Compound; Symmetry; System; observed; Method; Result
hexagonal diamond Si; P63/mmc; -; optical gap = 1.2 eV (4H, single crystal); HSE06@PBE; computed energy band gap 0.97 eV
Mo1 Ta1 W1; Fmm2, #42; uniaxial [100] strain of +1.5%; -; LAK; "mean density of states in a window of roughly ±0.2 eV centred on EF 0.488 states/eV per atom; ⟨vF⟩ 6.917 10⁵ m/s"
C1 Cu1 Si1; F-43m, #216; -; -; PET-OMat-S (machine-learned potential); ΔEf 1.32 eV atom⁻¹
ZnO; P42/mnm; -; ZnO (P63mc): volume = 11.90 Å³/atom (298 K, diffraction); SevenNet-l3i5 (machine-learned potential); V/N 13.0 Å³/atom